Calculated properties

formula  space group  case  method  remark  result  lab value
hexagonal InTe  P63/mmc, No. 194  -0.8% uniaxial strain along [11-20]  PBE+D3(BJ)  -  mean atomic volume 35.3 Å3/atom  unstrained InTe (Fm-3m): volume = 29.22 Å³/atom (diffraction)
SnSSe  -  sheet  LDA  -  calculated smallest direct gap 1.327 eV  -
hexagonal diamond (C)  -  -  rSCAN  -  directionally averaged hole effective mass (harmonic mean) 0.428 m0  C (diamond, Fd-3m): hole mass = 0.75 m_e (300 K, density-of-states)
orthorhombic PtNiCu2Al4  Pmmm, No. 47  -1% biaxial strain in the (001) plane  PBE  -  cell length a 2.974 Å; unit-cell edge length b 5.867 Å; cell parameter along the c axis 6.103 Å; ρ_calc 7.623 g/cm^3; mean nearest-neighbour distance 2.562 Å; shortest Al–neighbor distance in the first coordination shell 2.537 Å  -
Cd2GeSiO6  R3  -  LDA  -  calculated bandgap 2.06 eV  -
spinel ZnGa2O4  Fd-3m, No. 227  -  SevenNet-0 (machine-learned potential)  -  E_form -1.81 eV per atom  -
monoclinic GeSiO4  P21, No. 4  -3.6% biaxial strain in the (100) plane, other dimensions held  HSE06  -  calculated smallest direct gap 5.781 eV  -
trigonal Ga4TeSe3  P3m1, No. 156  +1.2% uniaxial strain along [11-20]  vdW-DF-cx  -  electron band mass 0.08 m0  -
Fe2CoNi  P4/mmm  -1.5% biaxial strain in the (001) plane  PBE  -  mean atomic volume 11.5 Å3/atom  -
tetragonal InGa2As3  I-4m2, No. 119  +0.8% biaxial strain in the (001) plane  GFN1-xTB (tight binding)  -  strain energy Es 0.716 meV/atom; average in-plane stress (tensile positive) 0.572 GPa  -
rhombohedral AlB12C2  R-3m, No. 166  -  optB86b-vdW  -  calculated bandgap 0.00 eV  -
tetragonal Ru2GeSi  P4/mmm, No. 123  -  revTPSS  doubtful  mean Fermi velocity ⟨vF⟩ 7.803 10⁵ m/s  -
Ge3Si3N8  Cc  +1% biaxial strain in the (001) plane  HSE06@PBE  -  calculated bandgap 4.56 eV  -
rhombohedral Ga3AlO6  R3, No. 146  -  HSE06@PBE  -  calculated smallest direct gap 5.227 eV  Al0.5Ga1.5O3 (alloy, monoclinic beta, C2/m): band gap = 5.15 eV (film, XPS energy loss onset)
orthorhombic In3P2As  Pmn21, No. 31  -  rSCAN  doubtful: it includes the strain energy of another functional's geometry  energy per atom referenced to the Pmm2 atomic arrangement -0.664 meV/atom  -
B2 CoFe  Pm-3m  -  PBE  -  magnetic moment 2.31 μB/atom  saturation moment per atom = 2.5 μB (0 K)
In3PAs2  I-4m2  +1.5% biaxial strain in the (001) plane  GFN1-xTB (tight binding)  -  mean atomic volume 27.8 Å3/atom  -
trigonal MgZnSSe  P3m1, No. 156  +2% biaxial strain in the (0001) plane, other dimensions held  PBE  -  electron band mass 0.20 m0  -
Sn6SiO8  P63mc  -2.4% biaxial strain in the (0001) plane  SevenNet-l3i5 (machine-learned potential)  -  strain energy Es 5.094 meV/atom; average in-plane stress (tensile positive) -1.888 GPa  -
marcasite RuP2  -  -  r2SCAN  -  ρ_calc 6.200 g/cm^3; mean nearest-neighbour distance 2.272 Å; cell length a 5.110 Å; unit-cell edge length b 5.899 Å; cell parameter along the c axis 2.897 Å; P-site bond length averaged over the 6 nearest neighbours 2.521 Å  density = 6.256 g/cm³ (loellingite, 298 K), a = 5.117, b = 5.891, c = 2.871 Å (diffraction, on the paper's own axes)
Sn2S2SeTe  P3m1  -  LDA  -  min. optical phonon freq. at Γ (imag. as negative) 26.48 cm^-1  -
tetragonal TiNiSi2  P4/mmm, No. 123  +0.8% uniaxial strain along [001]  PBEsol  -  mean transverse strain ε_trans -0.242 %  -
rhombohedral Rb4LiF5  R-3m, No. 166  -  SevenNet-0 (machine-learned potential)  -  single-crystal elastic constant C11 -5.91 GPa; single-crystal elastic constant C12 58.13 GPa; single-crystal elastic constant C13 18.67 GPa; single-crystal elastic constant C33 45.69 GPa; single-crystal elastic constant C44 12.82 GPa  -
cubic TiRuTe  F-43m, No. 216  +1.5% biaxial strain in the (111) plane  r2SCAN  -  cell length a 6.138 Å; ρ_calc 7.949 g/cm^3; mean nearest-neighbour distance 2.613 Å; shortest Ru–neighbor distance in the first coordination shell 2.598 Å; maximum distance from Ru to its first-shell neighbors 2.677 Å; ε⊥ (normal to the (111) plane) -1.466 %  -